Simulation summary

lithium hydride (LiH) in #166, substitutional zinc impurity at the lithium site (ZnLi), (111)-oriented, in-plane biaxial strain of -2.4%, 1 of 27 sites doped
functional: DFT (PBEsol)
lattice constant a: 2.747 Å
mean distance from the doped site to its 6 nearest neighbours: 1.853 Å
change in volume per atom: -0.141 %

zinc-blende GaP in F-43m, (110) surface, 11.7 Å film
functional: HSE06@PBE
electron affinity: 3.93 eV
experiment: electron affinity 3.74 eV ((110) face, photoemission ionisation energy less the band gap)

VAlSe4 in #82, neutral aluminum-on-vanadium antisite defect (Al_V), biaxially strained by +1.2% in the (001) plane, cell of 30 atoms
functional: DFT (PBE)
remark: doubtful: the moment doesn't fit the electron count, so bands are partly filled on this k-mesh
net spin moment of the cell: 1.678 μB
largest spin moment on one atom: 0.227 μB

disilver carbonate (Ag2CO3) in #11
functional: DFT (PBE)
mean electron mass: 0.76 m_e

ZnCdSe2 in #156, (11-20) facet, thickness t = 4.1 Å
functional: PW91
electron affinity: 3.58 eV

In5AlSb6 in Pmm2, neutral In vacancy (site 2 of 3), 24-atom cell, from the pure elements
functional: DFT (PBE)
remark: doubtful: it includes the strain energy of another functional's geometry
defect formation energy: 1.66 eV

HfC in I4/mmm, neutral C vacancy, under +0.5% of biaxial strain in the (001) plane, 32-atom cell, Hf-rich
functional: DFT (PBEsol)
defect formation energy: -0.67 eV

Bi2Sb2S3Te3, substitutional chlorine impurity at the sulfur site (ClS) (next to 3 Sb) in a sheet, 1 out of 6
functional: PBE+D3(BJ)
remark: doubtful
net spin moment of the cell: 0.000 μB
largest spin moment on one atom: 0.000 μB